{"compound": "Na3HF2", "space_group": "C2/m", "system": "ε_[100] = +0.8%, uniaxial", "method": "DFT (PBE)", "maximum first-shell bond length around fluorine [Å]": 2.377, "mean transverse strain ε_trans [%]": -0.173}
{"compound": "Mo2PtNi", "space_group": "P2/m", "method": "MACE-MPA-0 (machine-learned potential)", "remark": "without LO-TO splitting", "top zone-centre optical mode [cm^-1]": 164}
{"compound": "RuNi2Cu2", "space_group": "C2/m", "method": "DFT (PBE)", "magnetization M [Bohr magnetons per atom]": 0.42}
{"compound": "rocksalt aluminum nitride", "method": "DFT (PBE)", "density ρ [g/cm^3]": 4.041, "mean nearest-neighbour (NN) spacing [Å]": 2.035, "lattice constant a [Å]": 4.069, "minimum nearest-neighbour distance for Al [Å]": 2.035, "observed": "a = 4.045 Å (powder); AlN (point group 6mm, P63mc): density = 3.26 g/cm³"}
{"compound": "Hf2WMo3N6", "space_group": "P3m1", "method": "rev-vdW-DF2", "calculated energy gap [eV]": 0.00}
{"compound": "Ta2CoNiSi2", "space_group": "R3m", "system": "[11-20], [1-100] shear strain component = +1.12%", "method": "DFT (PBE)", "density of states N(E) averaged over approximately EF ± 0.2 eV [states/eV per atom]": 0.506}
{"compound": "CsO (cesium peroxide)", "space_group": "Immm", "system": "ε_[001] = +3%, uniaxial", "method": "GLLB-SC", "electron effective mass [m0]": 0.74}
{"compound": "Li2TaNbO6", "space_group": "C2", "system": "ε_[010] = +0.5%, uniaxial", "method": "WC", "electron effective mass [m0]": 1.71}
{"compound": "CdHgPCl", "space_group": "Pmm2", "system": "(010) in-plane biaxial strain of +2.4%", "method": "DFT (PBE)", "min. optical phonon freq. at Γ (imag. as negative) [cm^-1]": 50.14}
{"compound": "IrRu3", "space_group": "Pm-3m", "method": "r2SCAN meta-GGA", "volume [Å³ per atom]": 13.7}
{"compound": "In2Ga2AlN5", "space_group": "Imm2", "system": "(001) in-plane biaxial strain of +2%", "method": "HSE06@PBE", "calculated energy gap [eV]": 1.96}
{"compound": "Mo2SeTe3", "space_group": "P3m1", "system": "(0001) in-plane biaxial strain of +0.5%", "method": "rev-vdW-DF2", "calculated Eg^dir [eV]": 0.772}
{"compound": "CdSn3O4", "space_group": "Pm-3m", "method": "DFT (PBE)", "remark": "doubtful: it includes the strain energy of another functional's geometry", "ΔEf [eV per atom]": -0.82}
{"compound": "Ga3V3N8", "space_group": "Pm", "system": "ε_[001] = -1.5%, uniaxial", "method": "DFT (PBEsol)", "lattice constant a [Å]": 7.721, "lattice parameter b [Å]": 3.195, "lattice constant c [Å]": 7.841, "density ρ [g/cm^3]": 4.550, "mean nearest-neighbour (NN) spacing [Å]": 1.821, "minimum distance from Ga to its nearest neighbors [Å]": 1.888}
{"compound": "SnSe2", "system": "sheet", "method": "HSEsol", "calculated energy gap [eV]": 1.43}
{"compound": "Zr2WVO8", "space_group": "Cmmm", "method": "SevenNet-l3i5 (machine-learned potential)", "min. optical phonon freq. at Γ (imag. as negative) [cm^-1]": -100.5}